Computed values

Formula; Symmetry; System; expt.; Method; Remark; Result
α-BeCl2; Ibam; +2.4% biaxial strain in the (001) plane; -; DFT-LDA; -; average electron effective mass 0.62 m_0
Al12P6BiSb4As; Cm, No. 8; -; -; MACE-MPA-0 (machine-learned potential); -; formation energy per atom -0.33 eV atom⁻¹
V2SiGe; Pmmm, No. 47; -; -; PET-OMat-S (machine-learned potential); -; formation energy per atom -0.18 eV atom⁻¹
layered LiCoO2; R-3m; -0.5% biaxial strain in the (11-20) plane; unstrained LiCoO2 (rhombohedral layered, R-3m): highest zone-centre phonon = 595 cm⁻¹ (Raman spectroscopy); GGA-PBEsol; without LO-TO splitting; highest Γ-point phonon frequency 591 cm-1
VSSe; P-6m2; -; -; PBE+D3(BJ); -; magnetization M 0.26 Bohr magnetons per atom
tetragonal NaBH4; P42/nmc, No. 137; -; -; HSE06@PBE; -; computed band-gap energy 7.40 eV
Cd2HgS3; Imm2; -2.25% biaxial strain in the (001) plane, other dimensions held; -; GGA-PBEsol; -; frequency of the lowest Γ-point optical mode (negative values denote imaginary frequencies) 26.11 cm-1
BP; P-6m2, No. 187; -; -; GGA-PBEsol; -; "density of states within about 0.2 eV of the Fermi energy 0.314 states/eV per atom; average band velocity magnitude at EF 14.24 10⁵ m/s; total energy per atom referenced to the zinc-blende (B3) structure 1222 meV atom⁻¹"
Ru2PbSrO6; I-42m, No. 121; -; -; WC; -; "density of states within about 0.2 eV of the Fermi energy 0.530 states/eV per atom; spin polarization ratio near the Fermi energy -29.41 %; largest on-site spin moment 1.148 μB"
Nb3CN2; C2/m; +1.2% uniaxial strain along [001]; -; GGA-PBE; -; "density of states within about 0.4 eV of the Fermi energy 0.394 states/eV per atom; total energy per atom referenced to zero strain 1.781 meV atom⁻¹; uniaxial stress (tension positive) 4.269 GPa"
V3O2F4; Pmn21, No. 31; -; -; RPBE; -; magnetization M 0.78 Bohr magnetons per atom
Al2Ti4CO; P-3m1, No. 164; -; -; GGA-PBE; -; DOS at EF 0.391 states/eV per atom
AlMn2ScC; P4/mmm, No. 123; spins alternating (110) planes; -; GGA-PBEsol; -; "density of states within about 0.4 eV of the Fermi energy 0.768 states/eV per atom; largest on-site spin moment 1.678 μB; energy referenced to the solution from a ferromagnetic initial guess -9.29 meV per Mn atom"
PbSrCs2Cl6; P4/mmm, No. 123; -; -; HSE06@PBE; -; computed band-gap energy 3.48 eV
Ti2S3Se; -; sheet; -; r²SCAN+rVV10; doubtful: it includes the strain energy of another functional's geometry; formation energy per atom -1.45 eV atom⁻¹
Ta3Al2C3Si2; R3m; +1.5% biaxial strain in the (10-10) plane; -; GGA-PBEsol; -; "lattice parameter c 47.33 angstrom; crystallographic density Dx 8.792 g cm⁻³; mean nearest-neighbour distance 2.235 angstrom; shortest C–X distance (X in the first shell) 2.046 angstrom; largest C–ligand distance in the first coordination shell 2.272 angstrom; out-of-plane strain ε⊥ for the (10-10) orientation -0.751 %"
Al2Sc5N7; I-4m2; -; -; MACE-MPA-0 (machine-learned potential); -; "elastic stiffness constant C44 66.20 GPa; ν (Hill average) 0.359; longitudinal sound speed in the polycrystalline material 8.045 km s⁻¹; transverse elastic wave velocity in the polycrystal 3.776 km s⁻¹; Debye temperature derived from elastic moduli 533.3 K"
CaCH2Se3Cl; C2/m, No. 12; -; -; SevenNet-0 (machine-learned potential); -; V/N 21.1 Å³/atom
InSc2N3; C2/m, No. 12; -; -; optB88-vdW; -; computed band-gap energy 1.49 eV
ScRuFe2O6; R3; +0.75% shear strain between [0001] and [11-20]; -; SevenNet-l3i5 (machine-learned potential); -; "total energy per atom referenced to zero strain 0.094 meV atom⁻¹; tangential stress 0.349 GPa"
Ta2CdBa3O9; P-3m1, No. 164; +1.5% biaxial strain in the (0001) plane; -; GGA-PBE; -; average electron effective mass 0.98 m_0
TiMoP; Pmn21; +2.4% biaxial strain in the (001) plane; -; DFT-LDA; -; computed band-gap energy 0.00 eV
Sn4S2SeTe; -; sheet; -; GGA-PBEsol; -; E_vac − E_VBM 4.16 eV
TaPb2TiO6; Pmm2, No. 25; on the lattice of AlPb2TaO6; -; GGA-PBE; -; "mean nearest-neighbour distance 2.124 angstrom; mean Ti-site bond distance (CN = 6) 1.985 angstrom"
AlScN2; Cm, No. 8; +3% uniaxial strain along [001], other dimensions held; -; r2SCAN meta-GGA; -; computed direct gap Eg,dir 3.489 eV
IrCo2RuSi8; Pmmm, No. 47; -; -; GGA-PBEsol; -; formation energy per atom -0.51 eV atom⁻¹
TiO2; Fd-3m, No. 227; -; TiO2 (anatase, I41/amd): hole mass = 0.8 m_e; GGA-PBEsol; doubtful; directional harmonic mean hole mass ⟨1/mh*⟩⁻¹ 1.261 m_0
NaKO8I2; R-3m, No. 166; -; -; GGA-PBEsol; doubtful; directional harmonic mean hole mass ⟨1/mh*⟩⁻¹ 4.074 m_0
monoclinic HfO2; P21/c, No. 14; -; -; vdW-DF-cx; doubtful; directional harmonic mean hole mass ⟨1/mh*⟩⁻¹ 2.529 m_0
Mo2TiS6; -; sheet; -; RPBE; -; vacuum work function 5.66 eV
PdCs2Br3Cl; Amm2, No. 38; -; -; GGA-PBEsol; -; formation energy per atom -1.37 eV atom⁻¹
VWS2Te2; P3m1, No. 156; -; -; rVV10; -; magnetization M 0.13 Bohr magnetons per atom